PBEsol gives AgCu2AuSn2 (I4mm) a formation energy of -0.1 eV per atom.
LDA predicts that Ni$_2$InSn (P4/mmm, no. 123) has a formation energy of -0.1 eV per atom.
MS-PBEl predicts that Cu$_3$Pt (Pmm2, no. 25) has a formation energy of -0.1 eV per atom. In experiments on Cu3Pt (Pm-3m), the formation enthalpy is -43.2 kJ/mol.
r²SCAN gives Ba$_3$SrCu$_4$Sb$_4$ (C2/m, no. 12) a volume of 28 Å³ per atom.
LDA (VWN) gives Zn4SSe3 (P-43m) a calculated band gap of 1.2 eV.
PET-OMat-S (machine-learned potential) gives TaRu4Al3 (P4/mmm) a shear modulus (Hill average) of 107.8 GPa, a Young's modulus (Hill average) of 277.2 GPa, an elastic constant C11 of 358.3 GPa, an elastic constant C12 of 138.7 GPa, an elastic constant C13 of 146.4 GPa and an elastic constant C33 of 366.7 GPa.
PET-OMAD-S+D3(BJ) (machine-learned potential) gives carbon dioxide (Pa$\bar{3}$, no. 205) (external pressure of 4 GPa) a volume of 11 Å³ per atom. In the lab, CO2 (Pa-3) at ambient pressure shows a volume of 14.82 Å³/atom (150 K, diffraction).
HSE06 predicts that ZrRuFeSi (F$\bar{4}$3m, no. 216) (remark: doubtful) has a mean electron effective mass of 1.16 electron masses.